First-principles data

[LDA] ordered Cd0.5Zn0.5Se0.5Te0.5 in Pmm2 (remark: without LO-TO splitting): highest zone-center phonon frequency = 194 cm⁻¹
[LDA] ordered CuIn0.5Ga0.5O2 in P-3m1 (remark: without LO-TO splitting): highest zone-center phonon frequency = 744 cm⁻¹
[LDA+U] Cu2O in Pn-3m (remark: without LO-TO splitting): highest zone-center phonon frequency = 683 cm⁻¹ [experiment: highest zone-centre phonon = 605 cm⁻¹ (cuprite, single crystal, infrared reflectance with Kramers-Kronig transformation)]
[PBEsol] InAlSb2 in I-42d, +1% biaxial strain in the (001) plane (remark: without LO-TO splitting): highest zone-center phonon frequency = 304 cm⁻¹
[PET-OMat-S (machine-learned potential)] CoMgTi4O8 in F-43m (remark: without LO-TO splitting): highest zone-center phonon frequency = 605 cm⁻¹
[PBE] InAlAsP in Pmm2, on the lattice of InGaAsP (remark: without LO-TO splitting): highest zone-center phonon frequency = 378 cm⁻¹
[PET-OMat-S (machine-learned potential)] LaLuO3 (lanthanum lutetium oxide) in P3m1, under uniaxial strain of -0.75% in the [11-20] direction (remark: without LO-TO splitting): highest zone-center phonon frequency = 515 cm⁻¹
[PET-OMat-S (machine-learned potential)] ordered PbS0.5Se0.5 in C2/m (remark: without LO-TO splitting): highest zone-center phonon frequency = 193 cm⁻¹
[MACE-MPA-0 (machine-learned potential)] RbBiO2 in R-3m (remark: without LO-TO splitting): highest zone-center phonon frequency = 358 cm⁻¹
[PET-OMat-S (machine-learned potential)] ordered Ta0.25Nb0.75N in Pmm2, (001) plane strained biaxially by +4.5% (remark: without LO-TO splitting): highest zone-center phonon frequency = 578 cm⁻¹
[PBEsol] C15 YIr2 in Fd-3m, -1% biaxial strain in the (001) plane (remark: without LO-TO splitting): highest zone-center phonon frequency = 231 cm⁻¹
[GFN1-xTB (tight binding)] ordered Si0.5Ge0.5 in I-4m2 (remark: without LO-TO splitting): highest zone-center phonon frequency = 433 cm⁻¹ [experiment: Si0.5Ge0.5 (diamond-type random alloy, Fd-3m): highest zone-centre phonon = 490 cm⁻¹ (film, 300 K, Raman scattering)]
[PET-OMat-S (machine-learned potential)] ordered PtGe0.375Si0.625 in Cm (remark: without LO-TO splitting): highest zone-center phonon frequency = 383 cm⁻¹
[PBE] Sn3S2Se in P-3m1, at the lattice parameters of Pb3S2Se (remark: without LO-TO splitting): highest zone-center phonon frequency = 202 cm⁻¹
[PET-OMat-S (machine-learned potential)] ordered CdS0.5Te0.5 in P6_3mc (remark: without LO-TO splitting): highest zone-center phonon frequency = 269 cm⁻¹
[MACE-MPA-0 (machine-learned potential)] ZrSiC2 in P3m1, +2% biaxial strain in the (0001) plane, other dimensions held (remark: without LO-TO splitting): highest zone-center phonon frequency = 664 cm⁻¹